Calculated properties

beta-As2Te3 (R-3m) was studied in r²SCAN+D4, where its V/N equals 28.5 Å³/atom. As measured, As2Te3 (C2/m) has a volume of 28.35 Å³/atom (300 K, diffraction).

A neutral oxygen monovacancy in ruthenium niobium oxide RuNbO₄ (I4₁md) (O-rich) was studied in r²SCAN, where its defect formation enthalpy ΔHf equals 4.31 eV.

Within r²SCAN, the (101) surface of gallium iridium oxide Ga₂IrO₆ (Pnnm) is found to have a vacuum work function of 6.90 eV.

the platinum copper germanide Pt₆CuGe (Fm3̄m) was studied in r²SCAN, where its magnetic moment per atom equals 0.00 μB per atom.

Within the study of a defect (r²SCAN, against HSE06's band edges), interstitial H in BaYAgSe3 (Cmcm) is found to have an E_f(defect) at EF = (EV + EC)/2 for the most favorable chemical potentials of 1.85 eV and an E_f(H_i⁺, EF = E_VBM) of 0.80 eV.

Within r²SCAN, the lead zinc titanium oxide Pb₃ZnTi₄O₁₂ (R3) is found to have a mass density of 7.41 g/cc, a formation energy ΔEcp relative to the most competing phases of 78 meV/atom and an atomisation energy per atom of 5.63 eV atom⁻¹.

Within r²SCAN, the iron nickel telluride FeNi₂Te (I4/mmm) is found to have a theoretical energy band gap of 0.00 eV.

The (100) surface of hafnium ruthenium tantalum oxide HfRu₂Ta₃O₁₂ (Cmm2) was studied in r²SCAN, where its surface formation energy equals 1.11 J m⁻².